GFN1-xTB (tight binding) predicts that Al4P3As (P-4m2) has an elastic constant C44 of 46.31 GPa, an isotropic Poisson ratio (VRH) of 0.282, a HV (empirical estimate) of 5.355 GPa, a longitudinal sound speed in the polycrystalline material of 6.617 km/s, a speed of sound (shear waves, polycrystal) of 3.647 km/s and an elastic Debye temperature θD of 435.4 K.
PET-MAD-S 1.6 (machine-learned potential) predicts that GaB₂P₃ (#156) has an elastic constant C44 of 90.02 GPa, an isotropic Poisson ratio (VRH) of 0.194, a HV (empirical estimate) of 14.69 GPa, a longitudinal sound speed in the polycrystalline material of 8.459 km/s, a speed of sound (shear waves, polycrystal) of 5.213 km/s and an elastic Debye temperature θD of 706.3 K.
When Na2Se (Fm-3m) is measured, a = 6.81 Å (fluorite, X-ray diffraction) and the density is 2.625 g/cm³ (C1). DFT (PBEsol) gives antifluorite Na₂Se a lattice parameter a of 6.779 angstrom, a density of 2.664 g/cm³ and a mean distance to the closest neighbouring atom of 2.935 angstrom.
DFT (PBE) gives A15 V₃Ge (#223) a DOS within ~0.2 eV of EF of 1.456 states/eV per atom.
PET-OMAD-S (machine-learned potential) gives ordered Al₀.₂₅Ga₀.₇₅P (#215) a longitudinal sound speed in the polycrystalline material of 6.126 km/s, a speed of sound (shear waves, polycrystal) of 3.466 km/s and an elastic Debye temperature θD of 421.4 K.
In experiments on Lu (P63/mmc), the resistivity is 58.8 μΩ cm (298 K). r2SCAN meta-GGA gives Lu (P63/mmc) an electron-phonon resistivity at 300 K of 50.8 uOhm cm.
As measured, BN (F-43m) has a band gap of 6.4 eV (zincblende, 300 K, indirect). HSE06 hybrid DFT predicts that BN (F-43m) has a calculated VBM–CBM gap of 5.95 eV.
Experimentally, La2O3 (P-3m1) has a = 3.94 Å (hP5) and a density of 6.51 g/cm³ (approximate). DFT (PBEsol) predicts that hexagonal La₂O₃ has a lattice parameter a of 3.910 angstrom, a c lattice constant of 6.045 angstrom, a density of 6.760 g/cm³, a mean distance to the closest neighbouring atom of 2.421 angstrom, a shortest center-to-vertex distance in the La coordination polyhedron of 2.351 angstrom and a distance from La to its farthest first-shell neighbor of 2.701 angstrom.
Experimentally, unstrained CaSe (Fm-3m) has a smallest direct gap of 4.9 eV. DFT (PBEsol) predicts that rock salt CaSe (#225) (+1% axial strain in the [001] direction) has a calculated smallest direct gap of 2.832 eV.
optB88-vdW gives TaWMo₂ (#10) a mean atomic volume of 16.4 Å³/atom.
MS2 predicts that LiCu2Ge (Fm-3m) has a DOS within ~0.2 eV of EF of 0.226 states/eV per atom and a mean carrier speed at the Fermi energy of 11.01 10⁵ m/s.
PET-OMAD-S (machine-learned potential) predicts that HfWCN (#156) has a mean atomic volume of 11.0 Å³/atom.
DFT (PBE) gives Hf3Ge (Pm-3n) a DOS within ~0.2 eV of EF of 1.178 states/eV per atom.
HSE06 hybrid DFT predicts that ordered AlP₀.₅Sb₀.₅ (#156) (-3% biaxial strain parallel to (0001)) has a calculated VBM–CBM gap of 0.73 eV.
DFT (PBEsol) gives Rb₂PtC₂ (#164) (+1.5% biaxial strain parallel to (0001)) (remark: doubtful) a hole effective mass (harmonic mean over directions) of 0.439 mₑ.
DFT (PBEsol) gives fluorite-type LuH2 (Fm-3m) (+2.25% biaxial strain in the (001) plane, other dimensions held) a mean distance to the closest neighbouring atom of 2.179 angstrom, a shortest center-to-vertex distance in the H coordination polyhedron of 2.179 angstrom and a distance from H to its farthest first-shell neighbor of 2.179 angstrom.